DFT results

rock-salt MgSe; GGA-PBEsol; atomic volume 20.2 Å³/atom
monoclinic ordered InTe0.5Se0.5 (No. 8), ultrathin sheet, 1 monolayer; PBE+D3(BJ); average nearest-neighbor distance 2.719 angstrom; thickness excluding van der Waals radii 5.808 angstrom; unit cell dimension a 4.166 angstrom; cell parameter along the b axis 21.50 angstrom
rhombohedral PtCuAl4(11-20) (No. 166), slab thickness = 4.1 Å; optB88-vdW (remark: doubtful: it includes the strain energy of another functional's geometry); specific surface energy 1.41 J/m2
monoclinic ordered AlP0.5As0.5 (No. 8); GGA-PBE; hole effective mass mh* harmonically averaged over directions 0.292 m₀
MgCdAl3InS8 (R3m); PET-OMAD-S (machine-learned potential); polycrystalline shear modulus in the Voigt-Reuss-Hill approximation 30.90 GPa; Young's modulus E in the Hill approximation 82.04 GPa; maximum zone-centre phonon frequency ω_max of the modelled cell 400.2 1/cm; mixing enthalpy with respect to F-43m MgCdIn4S8 and F-43m MgCdAl4S8 9.472 meV atom⁻¹; VRH Poisson's ratio 0.328; polycrystalline P-wave velocity 5.844 km/s
tetragonal YSc2InN4(1 0 0) (No. 119), slab thickness = 7.0 Å; GGA-PBE; electron affinity 2.95 eV
2H-WSSe (P63mc), sheet, 3 layers; r2SCAN+rVV10 (remark: doubtful); electron affinity 5.34 eV
CsCl-type LiAg (No. 221); PW91; density of states within about 0.4 eV of the Fermi energy 0.269 states/eV per atom
Sr2ZrTiO6 (Fm-3m); GGA-PBE; polycrystalline shear modulus in the Voigt-Reuss-Hill approximation 95.37 GPa; Young's modulus E in the Hill approximation 239.2 GPa; VRH Poisson's ratio 0.254; polycrystalline P-wave velocity 7.512 km/s; transverse wave speed cT in a polycrystalline solid 4.314 km/s; Debye temperature derived from elastic moduli 602.2 K
orthorhombic ordered TiNiGe0.5Si0.5(1 0 0) (No. 31), slab thickness = 7.4 Å; GGA-PBE; average nearest-neighbor distance 2.385 angstrom; film thickness (nucleus to nucleus) 6.090 angstrom; closest atom–atom distance 2.263 angstrom
MgIn2Sb (Cm); GGA-PBEsol; unit cell dimension a 9.522 angstrom; cell parameter along the b axis 4.098 angstrom; unit cell dimension c 5.493 angstrom; ρ_calc 6.144 g cm⁻³; average nearest-neighbor distance 2.959 angstrom; cell angle beta (conventional cell) 108.7 °
tetragonal SnSi2Ge3(1 0 0) (No. 119), 6.1 Å slab, dangling bonds saturated with H; GGA-PBE; IP 4.47 eV
cubic NiMg(1 1 0) (No. 221), slab thickness = 12.8 Å; r2SCAN+rVV10; density of states within about 0.2 eV of the Fermi energy 0.511 states/eV per atom
1T-PdSe2; PET-OMAD-S (machine-learned potential); atomic volume 19.0 Å³/atom; vs expt.: PdSe2 (Pbca): volume = 21.20 Å³/atom (diffraction)
monoclinic RuPtGeSi(0 0 1) (No. 4), slab thickness = 9.9 Å; r²SCAN; theoretical E_gap 0.00 eV
orthorhombic TaWMo2S8 (No. 25); rVV10; density of states within about 0.4 eV of the Fermi energy 0.290 states/eV per atom
ordered HfSe0.25S1.75, ultrathin sheet; MACE-MPA-0+D3(BJ) (machine-learned potential); formation energy from the elements -1.57 eV per atom
CoAl6 (C2/m), (001) surface, 12.7 Å film; GGA-PBE; specific surface energy 0.94 J/m2
B1 RbF(0 0 1), slab thickness = 8.4 Å; WC; electron affinity 0.81 eV
monoclinic ordered In0.4Ga0.4Al0.2P0.8As0.2 (No. 8); PET-OMat-S+D3(BJ) (machine-learned potential); atomic volume 22.6 Å³/atom
SiC (P63/mmc), (10-10) surface, 12.5 Å film; GGA-PBE; specific surface energy 2.97 J/m2; vs expt.: SiC (phase not stated): mean surface energy = 2.8 J/m² (ceramic)
chalcopyrite ZnGeP2(1 1 0), slab thickness = 5.8 Å; LDA; specific surface energy 1.04 J/m2
hexagonal Ti3V2Si3 (No. 193); GGA-PBE; formation energy from the elements -0.75 eV per atom
Sb4SeTe5 (P-1), neutral Sb vacancy (next to 1 Se and 5 Te), 30-atom cell, from the pure elements; PET-OMat-S (machine-learned potential) (remark: doubtful: it includes the strain energy of another functional's geometry); E_f 1.20 eV
tetragonal SrHfBi2Sb4 (No. 123); GGA-PBEsol; atomic volume 27.2 Å³/atom
tetragonal TiMoN(1 1 0) (No. 109), slab thickness = 7.4 Å; GGA-PBE (remark: doubtful: it includes the strain energy of another functional's geometry); specific surface energy 2.69 J/m2
trigonal Cd5ZnS6 (No. 156), V_S^0 (site 3 of 6), 48-atom simulation cell; LDA; theoretical width of the largest electronic gap close to EF 1.211 eV; theoretical E_gap (HOMO-LUMO) 1.211 eV
trigonal BeZn2S3 (No. 156); LDA (remark: doubtful: it includes the strain energy of another functional's geometry); formation energy from the elements -0.96 eV per atom
CoNiB2 (Amm2); GGA-PBEsol; theoretical E_gap 0.00 eV
tetragonal CoNiSi4 (No. 123), Co_Ni^0, 24-atom simulation cell, with respect to the elemental phases; MACE-MPA-0 (machine-learned potential); E_f -0.36 eV
Si6Ge5Sn (P3m1), Ga substituting for Si (site 4 of 6), 16.7% Ga; GGA-PBEsol; theoretical E_gap (HOMO-LUMO) 0.000 eV
orthorhombic ordered TaW0.5Mo0.5Al6 (No. 47), V_Al^0 (site 2 of 6), 32-atom simulation cell; GGA-PBEsol (remark: doubtful); density of states within about 0.4 eV of the Fermi energy 0.299 states/eV per atom